Calculated properties

- lithium niobate-type magnesium metatitanate, +1% biaxial strain parallel to (10-10): MACE-MPA-0 (machine-learned potential) atomic volume 11 Å3/atom [measured: unstrained MgTiO3 (R-3): volume 10.25 Å³/atom (diffraction)]
- Pb6SSe5 (C2/m, no. 12), +1% biaxial strain parallel to (100): hybrid DFT (HSE06) atomic volume 29 Å3/atom
- ordered Ba0.5Sr0.5Te (P4/mmm, no. 123), under uniaxial strain of -2% in the [001] direction: PET-OMat-S (machine-learned potential) atomic volume 41 Å3/atom
- LaAu2Si2 (Fmmm): hybrid DFT (HSE06) atomic volume 19 Å3/atom [measured: LaAu2Si2 (I4/mmm): volume 19.15 Å³/atom (diffraction)]
- BaLaZn2Si2 (P-3m1, no. 164), +2% biaxial strain parallel to (0001): SevenNet-l3i5 (machine-learned potential) atomic volume 25 Å3/atom
- lanthanum trialuminide (LaAl3) (Pmmn, no. 59): r2SCAN+SOC atomic volume 22 Å3/atom
- NbOsBi (F-43m, no. 216): MS2 atomic volume 21 Å3/atom
- GePtS2Se2 (Imm2, no. 44): DFT (r2SCAN) atomic volume 22 Å3/atom
- MgCd2Zn2S5 (Imm2, no. 44): DFT (PBEsol) atomic volume 22 Å3/atom
- Ba2AlAu (P3m1): WC atomic volume 38 Å3/atom
- MnP-type WP (Pnma): hybrid DFT (HSE06) atomic volume 14 Å3/atom [measured: volume 14.39 Å³/atom (diffraction)]
- AgAl7 (Cmmm): BEEF-vdW atomic volume 17 Å3/atom
- 4H-SiC (P63mc), at 15 GPa: PET-OMAD-S (machine-learned potential) atomic volume 10 Å3/atom [measured: SiC (24-layer polytype, R3m) at ambient pressure: volume 10.37 Å³/atom (diffraction)]
- cuprous cyanide (CuCN) (R3m, no. 160): PET-MAD-S 1.6+D3(BJ) (machine-learned potential) atomic volume 16 Å3/atom
- Li2AgIrCl6 (P-3m1, no. 164): DFT (r2SCAN) atomic volume 29 Å3/atom
- Ti2IrN (R-3m, no. 166): hybrid DFT (HSE06) atomic volume 12 Å3/atom
- Nb3SnS8 (P-3m1, no. 164): r2SCAN+D3(BJ) atomic volume 21 Å3/atom
- zinc metasilicate (ZnSiO3) (Amm2, no. 38): DFT (PBEsol) atomic volume 13 Å3/atom [measured: ZnSiO3 (C2/c): volume 11.05 Å³/atom (diffraction)]
- YPd2Al3 (P6/mmm, no. 191): DFT (LDA) atomic volume 17 Å3/atom
- sodium lutetium sulfide (NaLuS2) (R-3m, no. 166): DFT (PBEsol) atomic volume 21 Å3/atom [measured: volume 21.49 Å³/atom (293 K, diffraction)]
- RbKZnO2 (I4mm, no. 107): hybrid DFT (HSE06) atomic volume 22 Å3/atom
- Cd2Zn3S4Se (Imm2, no. 44): r2SCAN+rVV10 atomic volume 22 Å3/atom
- FeCo4Mn (P6/mmm), +2.4% uniaxial strain along [0001]: SevenNet-0 (machine-learned potential) atomic volume 11 Å3/atom
- zinc-blende cadmium selenide (F-43m, no. 216), -1% biaxial strain parallel to (110): DFT (r2SCAN) atomic volume 29 Å3/atom [measured: unstrained CdSe (P63mc): volume 28.05 Å³/atom (diffraction)]
- InAl2N3 (P-3m1, no. 164), P = 3 GPa: PET-MAD-S 1.6 (machine-learned potential) atomic volume 10 Å3/atom
- FrPbF3 (R3c, no. 161): hybrid DFT (HSE06) atomic volume 23 Å3/atom
- zinc sulphide (ZnS) (R3m, no. 160), +4.5% biaxial strain parallel to (0001): DFT (PBEsol) atomic volume 20 Å3/atom [measured: unstrained ZnS (16-layer polytype, P63mc): volume 19.78 Å³/atom (diffraction)]
- Mg3BN3 (P4/mmm), at 15 GPa: PET-OMAD-S (machine-learned potential) atomic volume 10 Å3/atom [measured: Mg3BN3 (P63/mmc) at ambient pressure: volume 12.46 Å³/atom (diffraction)]
- KRbSiF2Cl4 (Cm, no. 8): vdW-DF3-opt1 atomic volume 22 Å3/atom
- white tin (tin), under uniaxial strain of -0.5% in the [001] direction: DFT (PBEsol) atomic volume 27 Å3/atom [measured: unstrained Sn (I41/amd): volume 27.05 Å³/atom (diffraction)]
- Ca4AuCu (I422, no. 97): SevenNet-0 (machine-learned potential) atomic volume 29 Å3/atom
- CuAuSb4 (Fdd2, no. 43): AM05 atomic volume 24 Å3/atom